Simulation summary

Task: estimate the SevenNet-0 (machine-learned potential) result for a neutral missing Ni atom in Nb-Fe-Ni-Ga compound NbFeNiGa (space group I-4m2, tetragonal) (32-atom supercell, referenced to the pure elements) (remark: doubtful: it relaxed to a cell whose proportions differ from the given one's by over 8%).
Answer: defect formation energy 0.76 eV

Q: What does MACE-MPA-0 (machine-learned potential) give for S-site As (site 1 of 3) in wurtzite-stannite Cu2CdSiS4 (1 in every 16 substituted)?
A: The substitution energy is 1.23 eV.

Task: estimate the LDA result for a (001) slab of zirconium cobalt germanide Zr3CoGe2 (space group Pnma, orthorhombic) (film thickness 5.2 Å) (remark: doubtful: it includes the strain energy of another functional's geometry).
Answer: surface energy 1.87 J/m2

Q: What does optPBE-vdW give for a neutral Cd vacancy in CdSnWO6 (space group P42nm) (36-atom cell) (remark: doubtful: the cell isn't fully relaxed)?
A: The calculated widest gap near the Fermi level is 1.946 eV and the calculated gap between filled and empty levels is 0.000 eV.

Q: What does r2SCAN give for BiIn3S6 (space group P21/m)?
A: The mean electron mass is 0.48 m_e.

Task: estimate the BEEF-vdW result for a (110) surface slab of W-Ir-Co compound WIr3Co2 (thickness ≈ 8 Å, indices referred to the ordered cell, Ni substituted for the outermost Co).
Answer: net moment 0.34 μB/atom

Task: estimate the SOGGA result for the neutral Y self-interstitial in YMo2Si2C (space group P4/mmm, tetragonal) (48-atom supercell, referenced to the pure elements) (remark: doubtful: it includes the strain energy of another functional's geometry).
Answer: defect formation energy 3.79 eV

Q: What does r2SCAN give for the tungsten thallium oxide WTlO4 (space group Cmmm, orthorhombic)?
A: The reflectance at 589 nm is 23.47 %, the refractive index at 589 nm is 2.666, the extinction coefficient at 589 nm is 0.703, the refractive index at 193 nm is 1.456 and the extinction coefficient at 193 nm is 1.148.

Task: estimate the HSE06+D3(BJ) result for SnSiS2Te2 (space group P2_1, monoclinic).
Answer: calculated band gap 2.18 eV

Task: estimate the OFR2 result for a neutral Ti-on-Au antisite (site 2 of 5) in TiAu9 (space group C2/m) (30-atom cell).
Answer: density of states within about 0.4 eV of the Fermi level 0.474 states/eV per atom

Task: estimate the r2SCAN+D3(BJ)-ATM result for a neutral Mg-on-Ti antisite in MgTi3C (space group Pm-3m) (40-atom cell).
Answer: density of states within about 0.4 eV of the Fermi level 0.583 states/eV per atom

Q: What does HSE06 give for O-site N in magnesium hafnium oxide Mg2HfO4 (space group Fd-3m, cubic) (3.12% N doping)?
A: The net spin moment of the cell is 1 μB and the largest spin moment on one atom is 0.634 μB.

Q: What does r2SCAN give for Ba substituting for Cs in CsCaAt3 (space group P63/mmc) (1 in 6) (remark: doubtful: the moment doesn't fit the electron count, so bands are partly filled on this k-mesh)?
A: The net spin moment of the cell is 0.750 μB and the largest spin moment on one atom is 0.350 μB.

Q: What does HSE06 give for O-site P in La2OS2 (space group Ibam, orthorhombic) (1 in every 6 substituted) (remark: doubtful: it includes the strain energy of another functional's geometry)?
A: The substitution energy is 7.17 eV.

Task: estimate the MACE-MPA-0 (machine-learned potential) result for the Y-Ru-Ni compound Y5Ru4Ni (space group P4/mmm, tetragonal).
Answer: bulk modulus 95 GPa

Task: estimate the PBEsol result for a neutral Se-on-Cd antisite in pyrite-type CdSe2 (space group Pa-3) (24-atom cell, Se-rich).
Answer: defect formation energy 1.69 eV

Task: estimate the PBEsol result for a (101) film of Ta5W4Zn (about 13 Å thick ({510} on the underlying cubic axes), with V for the outermost Ta).
Answer: mean distance to the nearest neighbour 2.692 Å, height between the outermost atoms 11.81 Å and distance from a replaced site to the nearest atom of the rest of the film 2.519 Å

Q: What does HSE12s give for a (11-20) slab of Mg-Yb-Ga compound MgYbGa4 (space group P-6m2, hexagonal) (film thickness 4.4 Å) (remark: doubtful: it includes the strain energy of another functional's geometry)?
A: The surface energy is 0.86 J/m2.

Task: estimate the r2SCAN result for Nb substituting for Ti (site 2 of 3) in Ti3TaAl2C2 (space group P3m1) (1 in 12).
Answer: substitution energy 0.21 eV

Q: What does WC give for a (100) surface slab of Zr-Sn compound Zr2Sn (t ≈ 8 Å, outermost Sn atoms replaced with Ge)?
A: The calculated band gap is 0.00 eV.

Task: estimate the LDA result for the Ca-La-Au compound CaLa4Au5 (space group P4/mmm, tetragonal).
Answer: density of states within about 0.2 eV of the Fermi level 0.857 states/eV per atom

Q: What does r2SCAN give for the Y-Zn-In compound YZn4In (space group Cmmm, orthorhombic)?
A: The density of states within about 0.4 eV of the Fermi level is 0.358 states/eV per atom.

Q: What does r2SCAN give for the copper hafnium phosphide Cu2HfP2 (space group P-3m1, trigonal)?
A: The lattice constant a is 3.782 Å, the lattice constant c is 6.134 Å, the density is 8.033 g/cm³, the mean distance to the nearest neighbour is 2.371 Å and the shortest distance between two atoms is 2.299 Å.
As measured, Cu2HfP2 (P-3m1) has a = 3.799, c = 6.16 Å (powder).

Task: estimate the PET-OMAD-S+D3(BJ) (machine-learned potential) result for Ge3C5 (space group Cm, monoclinic).
Answer: transverse speed of sound in a polycrystal 5.160 km/s and elastic Debye temperature 784.6 K